intermetallic Ir<sub>2</sub>CoNiAl<sub>4</sub> in P4mm; LAK; net magnetization 0.14 Bohr magnetons per atom
silver aluminum gallium oxide (Ag<sub>2</sub>AlGaO<sub>4</sub>) in P2/m; TASK (remark: doubtful); directionally averaged hole effective mass (harmonic mean) 0.809 m_e
intermetallic BaLi<sub>4</sub>Bi<sub>2</sub> in R-3m; PET-OMat-S (machine-learned potential); K<sub>0</sub> 25 GPa
C<sub>10</sub>H<sub>12</sub>N<sub>2</sub>O<sub>4</sub> in P-1; rVV10; theoretical lowest direct band-gap energy E<sub>dir</sub> 4.039 eV
α-krypton(II) fluoride, at 2 GPa; DFT-LDA; electron effective mass 0.77 m_e
1T-niobium(IV) sulfide in P-3m1, at 1.5 GPa; rVV10; mean atomic volume 19.3 A^3/atom
intermetallic UIrGa<sub>5</sub> in P4/mmm, +0.5% uniaxial strain along [100]; SevenNet-0 (machine-learned potential); mean atomic volume 18.3 A^3/atom [expt.: unstrained UIrGa5 (P4/mmm): volume 17.96 Å³/atom (diffraction)]
beryllium cadmium zinc sulfide (BeCd<sub>3</sub>Zn<sub>6</sub>S<sub>10</sub>) in Pm; revPBE0; theoretical lowest direct band-gap energy E<sub>dir</sub> 3.524 eV